Within DFT-PBE, an ultrathin sheet of BiSbTe₃ is found to have a formation energy of -0.2 eV/atom.
Within PET-MAD-S 1.6+D3(BJ) (machine-learned potential), WMo3S8 (Pmm2) is found to have a formation energy of -1.1 eV/atom.
Within HSEsol, tetragonal In₂PAs (P-4m2, No. 115) (at a pressure of 4 GPa) is found to have a theoretical lowest direct bandgap of 0.931 eV.
Within DFT-PBEsol, fluorite-type LaH₂ (Fm-3m, No. 225) is found to have a formation energy of -0.7 eV/atom. Measurements on LaH2 (Fm-3m) find a formation enthalpy of -0.698 eV/atom (298 K).
CrTa3N4 (R-3m) was studied in MACE-MPA-0 (machine-learned potential), where its elastic tensor component C11 equals 332.2 GPa, its elastic tensor component C12 equals 219.4 GPa, its elastic tensor component C13 equals 271.6 GPa, its elastic tensor component C33 equals 375.6 GPa and its elastic tensor component C44 equals 101.7 GPa.
Within PBE+D3(BJ), Sr3Fe2O5Br2 (I4/mmm) is found to have a near-Fermi-level density of states (DOS, window half-width ≈ 0.4 eV) of 0.338 states/eV per atom, a spin polarization ratio near the Fermi energy of -25.42 % and a highest spin moment of any atom of 3.267 μ_B. Measurements on it find an ordered moment of 4.08 μB (for Fe, 4 K, neutron powder diffraction).
Within DFT-PBEsol, SnGe5N8 (R-3m) (-0.8% biaxial strain in the (11-20) plane) (remark: doubtful) is found to have a hole conductivity effective mass (directional harmonic mean) of 0.823 m₀.
Mn3Co2Ni7 (P2/m) (-0.8% biaxial strain in the (001) plane) was studied in DFT-PBEsol, where its lattice parameter a equals 4.913 Å, its lattice parameter b equals 3.439 Å, its cell length c equals 7.817 Å, its ρ equals 9.129 g/cm^3, its nearest-neighbor distance averaged over all atoms equals 2.436 Å and its shortest bond length from Mn to its first coordination sphere equals 2.430 Å.
Within PET-OMat-S (machine-learned potential), tetragonal AlVTe₄ (I-4, No. 82) is found to have a formation energy of -0.2 eV/atom.
Within SevenNet-l3i5 (machine-learned potential), rhombohedral Hf₂V₃N₅ (R-3m, No. 166) (biaxially strained by +1.6% in the (0001) plane, cell otherwise fixed) is found to have an energy difference ΔE with respect to the unstrained lattice of 9.734 meV/atom and a half-trace of the in-plane stress tensor (compression negative) of 9.523 GPa.
tetragonal SnSi₂ (I4/mmm, No. 139) was studied in PET-OMat-S (machine-learned potential), where its total-energy difference E − E_I-4m2 equals 248.6 meV/atom.
tetragonal Ti₂Ru₄RhAl₃ (P4mm, No. 99) was studied in DFT-PBEsol, where its mean atomic volume equals 14 A^3/atom.